We ran rev-vdW-DF2 on CuSn2GeO4 in Cm and found that its electronic density of states near the Fermi level (within about 0.2 eV) is 0.454 states/eV per atom, its spin polarization P close to the Fermi level is -7.42 % and its largest on-site spin moment is 0.198 Bohr magnetons. When TiSnSe4 in Pmc21 is calculated with r2SCAN meta-GGA, the electronic density of states near the Fermi level (within about 0.4 eV) is 0.299 states/eV per atom. When LaAgZr2O6 in P4/mmm, No. 123 (8 GPa) is calculated with GGA-PBE, the cell volume per atom is 13.5 Å³ per atom. We ran RPBE on CrTiHfN3 in I4mm and found that its electronic density of states near the Fermi level (within about 0.2 eV) is 0.372 states/eV per atom, its spin polarization P close to the Fermi level is -5.62 % and its largest on-site spin moment is 2.381 Bohr magnetons. When Ta2VC3 in I4/mmm, No. 139 (+1.5% biaxial strain in (001), no Poisson relaxation) is calculated with DFT-LDA, the electronic density of states near the Fermi level (within about 0.2 eV) is 0.428 states/eV per atom, the strain energy is 12.75 meV atom⁻¹ and the average in-plane normal stress (+ tensile, − compressive) is 12.58 GPa. When ordered Cd0.75Zn0.25Se in P3m1, No. 156 (-2.25% biaxial strain in (0001), no Poisson relaxation) is calculated with HSE06@PBE, the computed band gap is 1.55 eV. When SnGeSe4 in Cmmm is calculated with GGA-PBEsol, the computed band gap is 0.00 eV. We ran DFT-LDA on ordered GaSe0.5S0.5 in P3m1, No. 156 (4.5 GPa) and found that its cell volume per atom is 19.9 Å³ per atom. We ran DFT-LDA on Ta2MnFe in P4/mmm (remark: doubtful: it includes the strain energy of another functional's geometry) and found that its formation energy is -0.21 eV per atom. When MnFe2CoNi8 in C2/m, No. 12 is calculated with SevenNet-0 (machine-learned potential), the formation energy is -0.04 eV per atom. We ran PET-MAD-S 1.6 (machine-learned potential) on TiGe in R-3m and found that its cell volume per atom is 16.4 Å³ per atom. We ran PBE+rVV10L on KNaMgF4 in I4mm, No. 107 (-3.6% biaxial strain in (001), no Poisson relaxation) and found that its electron band mass is 0.57 m₀. When Ba2SnZrO6 in P4/mmm, No. 123 is calculated with PBE+D3(BJ)-ATM (remark: without LO-TO splitting), the maximum zone-center phonon frequency (no LO-TO splitting) is 697 cm-1. When GaBi3Al4O12 in R3, No. 146 is calculated with GGA-PBEsol, the hole effective mass (harmonic mean over directions) is 2.511 m₀. We ran r2SCAN meta-GGA on In in Im-3m and found that its electronic density of states near the Fermi level (within about 0.2 eV) is 0.462 states/eV per atom, its C11 is 39.13 GPa, its C12 is 43.16 GPa and its C44 is 6.65 GPa. We ran PET-OMat-S (machine-learned potential) on Zr3Si3N8 in R-3m, No. 166 and found that its formation energy is -0.98 eV per atom. We ran GGA-PBEsol on LaLuO3 in P3m1 (+0.8% biaxial strain in the (0001) plane) (remark: without LO-TO splitting) and found that its maximum zone-center phonon frequency (no LO-TO splitting) is 529 cm-1. When CaZn2P2 in P-3m1 (-1.5% biaxial strain in the (11-20) plane) is calculated with GLLB-SC, the hole effective mass (harmonic mean over directions) is 0.261 m₀. When BaCaTi2O6 in Amm2, No. 38 is calculated with GGA-PBE, the computed band gap is 2.25 eV. When Ge2BiGaTe5 in P3m1, No. 156 (+3% [1-100] uniaxial strain, lateral dimensions fixed) is calculated with rev-vdW-DF2, the uniaxial tensile stress (negative in compression) is 1.286 GPa. When NbVN2 in Pmm2, No. 25 is calculated with MACE-MPA-0 (machine-learned potential), the lowest ω_opt(Γ) (< 0 if imaginary) is 110.6 cm-1. When CdSnSe2 in P-4m2, No. 115 (lattice fixed to that of CdZnSe2) is calculated with GGA-PBE, the electronic density of states near the Fermi level (within about 0.2 eV) is 0.140 states/eV per atom. When CuAu-type In0.5Ga0.5As is calculated with GGA-PBEsol, the shear modulus (VRH average) is 31.97 GPa, the Young's modulus (Voigt–Reuss–Hill average) is 81.68 GPa, the C11 is 108.1 GPa, the C12 is 27.88 GPa, the C13 is 46.67 GPa and the C33 is 91.72 GPa. Experiment gives In3PAs2 (alloy, F-43m) a band gap of 0.7 eV (0 K, transmission edge and photoluminescence). When In3PAs2 in I-4m2, No. 119 is calculated with HSE06 hybrid DFT, the computed band gap is 0.74 eV. In experiments on unstrained HgS (α, P3121), the band gap is 2.03 eV (direct). When wurtzite mercury sulfide (lattice fixed to that of CdS) is calculated with optB88-vdW, the computed band gap is 0.00 eV. We ran r2SCAN meta-GGA on mullite-type Bi2Fe2Al2O9 and found that its largest on-site spin moment is 4.130 Bohr magnetons. We ran GGA-PBE on a sheet of MnZnPCl (remark: not the ground state) and found that its total magnetic moment per atom is 1.24 μ_B/atom. We ran DFT-LDA on VMoSe2Te2 in P3m1 (on the lattice of WMoSe2Te2) and found that its electronic density of states near the Fermi level (within about 0.2 eV) is 0.424 states/eV per atom, its spin polarization P close to the Fermi level is -14.64 % and its largest on-site spin moment is 0.567 Bohr magnetons. We ran PET-MAD-S 1.6 (machine-learned potential) on Ag3Cu3Sn2 in Pmm2, No. 25 and found that its lowest ω_opt(Γ) (< 0 if imaginary) is 46.00 cm-1. When Sr2RuSnO6 in I4/m, No. 87 is calculated with GGA-PBEsol, the cell volume per atom is 12.7 Å³ per atom. When Sr2CaTi3O9 in P4/mmm, No. 123 is calculated with AM05, the electron band mass is 0.52 m₀. When SnSiGe2 in Pm (Pm order with 44% unlike pairs) is calculated with optB86b-vdW (remark: doubtful: it includes the strain energy of another functional's geometry), the ΔE relative to the Pm ordered structure (56% unlike pairs) is 17.17 meV atom⁻¹.